Computed values

[DFT-r2SCAN] Cs3Sr2PbCl9 (P-3m1): heat of formation = -2.34 eV/atom
[DFT-PBE] MgLiP (P-62m), substitutional Te impurity at the P site (next to 3 Li and 6 Mg), with 11.1% tellurium: calculated electronic gap between occupied and empty levels = 0.000 eV
[DFT-r2SCAN] cubic perovskite KTaO3, neutral Ta vacancy, 40-site supercell, all Δμ = 0 relative to the elemental phases: formation enthalpy = 19.55 eV
[DFT-PBEsol] C15 MgCu2, neutral Mg-on-Cu antisite, 24-site supercell: density of states N(E) averaged over approximately E_F ± 0.4 eV = 0.382 states/eV per atom
[MACE-MPA-0 (machine-learned potential)] RuPd2NiGe2 (P-4m2): lowest Γ-point phonon frequency excluding acoustic modes (imaginary reported as negative) = 73.08 cm⁻¹
[DFT-PBEsol] HfSnSeS3, sheet: alloy formation energy referenced to the corresponding HfSnSe4 and HfSnS4 sheets = 10.91 meV/atom
[DFT-r2SCAN] Ni3In2Sb2 (Cm): density of states N(E) averaged over approximately E_F ± 0.4 eV = 0.442 states/eV per atom
[DFT (LDA)] ordered Sn0.5Si0.5O2(110) surface (I41/amd), thickness t = 9.3 Å (remark: doubtful: it includes the strain energy of another functional's geometry): surface energy γ = 1.43 J m-2
[r²SCAN+rVV10] perovskite KMgF3 (Pm-3m), neutral K vacancy, 40-atom cell: total magnetization of the cell = 1 μB, largest local spin magnetic moment μ_spin = 0.043 μB
[DFT (LDA)] alpha-GeSe (Pnma), 2D form, 3 monolayers: E_vac − E_VBM = 4.76 eV; vs experimental value: GeSe (orthorhombic (GeS-type, Pnma)): ionisation energy 5.47 eV (photoemission)
[DFT-PBEsol] ordered In0.75Al0.25P (P-42m), substitutional Zn impurity at the Al site, -2.4% biaxial strain in the (001) plane, 1/4 doping: unit-cell edge length a = 5.655 Å, lattice constant c = 5.888 Å, avg. dopant–NN distance (4 neighbors) = 2.356 Å, lattice volume change on a per-atom basis = -0.135 %
[MEAM (force field)] MnFe5 (C2/m) (remark: without LO-TO splitting): highest-frequency Γ mode without LO–TO splitting = 279 cm⁻¹